First-principles data

At the HSE06 hybrid DFT level, K3AuC4N4 (space group R3c) shows a calculated minimum vertical band gap of 5.745 eV.

At the mTASK level, cinnabar (mercuric sulfide) (-4.5% biaxial strain in the (10-10) plane) shows a calculated minimum vertical band gap of 2.218 eV. As measured, unstrained HgS (hexagonal, P3121) has a band gap of 2.0 eV (300 K).

According to DD-PBE0, ordered Cd0.25Zn0.75S0.5Se0.5 (space group Amm2) has a calculated minimum vertical band gap of 2.314 eV.

According to DFT-LDA, gallium(III) arsenide (GaAs) (+2.4% uniaxial strain along [111]) has a calculated minimum vertical band gap of 0.247 eV. As measured, unstrained GaAs (ZnS type, F-43m) has a band gap of 1.35 eV (298 K).

At the r2SCAN0 level, TlRbCs2Cl4 (space group I4/mmm) (+2% uniaxial strain along [001]) shows a calculated minimum vertical band gap of 5.974 eV, a strain energy of 1.400 meV atom⁻¹ and a uniaxial stress (tension positive) of 0.636 GPa.

According to r2SCAN0+SOC, ZnMgCd4Se5Te (space group Cm) has a calculated minimum vertical band gap of 2.460 eV.

At the HISS level, MgSnS3 (space group Pnma) shows a calculated minimum vertical band gap of 1.719 eV.

At the HSE06+D3 level, AuCN (space group R3m) shows a calculated minimum vertical band gap of 4.578 eV.

At the DFT (PBEsol) level, InKO2 (space group P63/mmc) (+1% biaxial strain in the (11-20) plane) shows a calculated minimum vertical band gap of 2.224 eV.

At the B3LYP level, chromatite (calcium chromate) (at 10 GPa) shows a calculated minimum vertical band gap of 3.876 eV.

At the r2SCAN0 level, ordered Sc0.25Ga0.25Al0.5N (space group P3m1) (-1% uniaxial strain along [0001]) shows a calculated minimum vertical band gap of 5.389 eV.

At the HSE06 hybrid DFT level, Y2ScInN4 (space group Cmmm) (at 4 GPa) shows a calculated minimum vertical band gap of 1.890 eV.

According to HSE06 hybrid DFT, Ag2CdGeS2Se2 (space group Fmm2) has a calculated minimum vertical band gap of 1.183 eV.

At the r2SCAN meta-GGA level, MgCa2S3 (space group P-3m1) shows a calculated minimum vertical band gap of 3.804 eV.

At the HSE06 hybrid DFT level, K2PBr5 (space group C2) shows a calculated minimum vertical band gap of 2.931 eV.

According to HSE06 hybrid DFT, GaBa3N3 (space group P63/m) has a calculated minimum vertical band gap of 1.303 eV.

According to r2SCAN meta-GGA, ordered Mg0.5Cd0.5Te0.5S0.5 (space group Pm) (+1.8% shear strain between [001] and [010]) has a calculated minimum vertical band gap of 1.528 eV.

According to DFT-LDA, CsRbGeBr4 (space group I4mm) (+2% biaxial strain in the (110) plane) has a calculated minimum vertical band gap of 1.184 eV.

At the HSE06@PBE level, calcite-type magnesium carbonate (+0.75% biaxial strain in the (0001) plane) shows a calculated minimum vertical band gap of 7.662 eV.

At the HSE06 hybrid DFT level, CuNaF6 (space group R-3m) (at 1.5 GPa) shows a calculated minimum vertical band gap of 2.459 eV.

At the r2SCAN meta-GGA level, Al2GaP2Sb (space group I-4m2) (at 4 GPa) shows a calculated minimum vertical band gap of 1.297 eV.

At the DFT-LDA level, KAs4O6Br (space group P6/mmm) (on the lattice of KAs4O6Cl) shows a calculated minimum vertical band gap of 3.154 eV.

At the SCAN+rVV10 level, AlSiP (space group P3m1) shows a calculated minimum vertical band gap of 2.301 eV.

At the HSE06 hybrid DFT level, ordered Mg0.2Hg0.4Zn0.4O (space group R3m) shows a calculated minimum vertical band gap of 0.740 eV and a reciprocal of the direction-averaged inverse hole effective mass of 0.720 m₀.

At the DFT-LDA level, solid hydrogen peroxide (HO) shows a calculated minimum vertical band gap of 4.342 eV.

At the HSE06 hybrid DFT level, Ag2ScF5 (space group Immm) (at 6 GPa) shows a calculated minimum vertical band gap of 3.562 eV.

According to HSE06 hybrid DFT, Ag2InGaSe4 (space group I-42m) has a calculated minimum vertical band gap of 0.836 eV. Experiment gives AgGa0.5In0.5Se2 (alloy, I-42d) a band gap of 1.4 eV (optical transmission edge).

At the HSE06 hybrid DFT level, ordered Cs1.5K0.5LiP (space group Pm) shows a calculated minimum vertical band gap of 1.621 eV.

According to HSE06 hybrid DFT, BaHSBr (space group P63mc) has a calculated minimum vertical band gap of 5.117 eV.

At the GW (G0W0 from r2SCAN) level, Al7P3As2Sb2 (space group R3m) (on the lattice of Ga7P3As2Sb2) shows a calculated minimum vertical band gap of 1.610 eV.

According to HSE06 hybrid DFT, ordered Mg0.75Cd0.25Te (space group P-43m) has a calculated minimum vertical band gap of 2.694 eV. In the lab, Mg0.75Cd0.25Te (alloy, F-43m) shows a band gap of 2.8 eV (film).

According to LAK, ordered In0.25Al0.75Sb (space group I-42m) has a calculated minimum vertical band gap of 1.689 eV.